{"formula": "Y2Pd2Al", "sg": "P4/mbm", "xc": "DFT (r2SCAN)", "DOS within ~0.2 eV of E_F [states/eV per atom]": 0.553}
{"formula": "Ti2Al", "sg": "Pnma", "case": "(100) surface, 10.2 Å film", "xc": "MS-B86bl", "DOS within ~0.2 eV of E_F [states/eV per atom]": 1.023}
{"formula": "BaGe7P12", "sg": "R-3", "case": "Sn substituting for Ge (6-fold site), 1 in 14", "xc": "hybrid DFT (HSE06)", "calculated max. energy gap near E_F [eV]": 1.715, "calculated HOMO-LUMO gap [eV]": 1.715, "measured": "undoped BaGe7P12 (R-3): band gap = 1.6 eV (powder, diffuse reflectance)"}
{"formula": "lithium orthoantimonate", "sg": "P2/c", "case": "(010) surface plane, slab thickness = 12.2 Å", "xc": "DFT (PBEsol)", "ionization potential [eV]": 6.19}
{"formula": "barium stannate", "sg": "C2/c", "case": "(010) surface plane, slab thickness = 10.4 Å", "xc": "rigid-ion Morse (force field)", "surface formation energy [J/m^2]": 1.27}
{"formula": "In1 Na5 S4", "sg": "P21/m", "case": "(100) surface plane, slab thickness = 13.4 Å", "xc": "DFT (LDA)", "calculated direct band gap [eV]": 1.719}
{"formula": "Ag1 Cu1 Ge1 Se3", "sg": "Cc", "case": "(010) surface plane, slab thickness = 18.1 Å", "xc": "DFT (PBEsol)", "CBM depth below vacuum [eV]": 4.84}
{"formula": "BaCaO2", "sg": "Pnma", "case": "(010) surface, 7.3 Å film", "xc": "hybrid DFT (HSE06)", "average nearest-neighbor distance ⟨d_NN⟩ [Å]": 2.306, "film thickness measured between the outermost atomic centers [Å]": 5.613, "smallest interatomic separation [Å]": 2.199}